Simulation summary

BaMnSb2 [I4/mmm], at 4 GPa / HSEsol / largest spin moment on one atom 4.168 μB; vs experiment: BaMnSb2 (I4/mmm): ordered moment 3.95 μB (for Mn, at 4 K, by neutron diffraction, on a single crystal)
intermetallic AgAuCu2In8 [P422] / PET-OMat-S (machine-learned potential) / energy of formation -0.04 eV/atom
CaCu5-type LaCo5 [P6/mmm], (0001) biaxial strain, ε = +2% / DFT-PBE / net moment 1.16 μB/atom; vs experiment: unstrained LaCo5 (CaCu5 type, P6/mmm): saturation moment per atom 1.18 μB (4.2 K)
γ-silicon nitride [Fd-3m], +1% (001) biaxial strain, out-of-plane dimension fixed / HSE06@PBE / computed band gap 4.50 eV; vs experiment: unstrained Si3N4 (c (cubic), Fd-3m): band gap 4.8 eV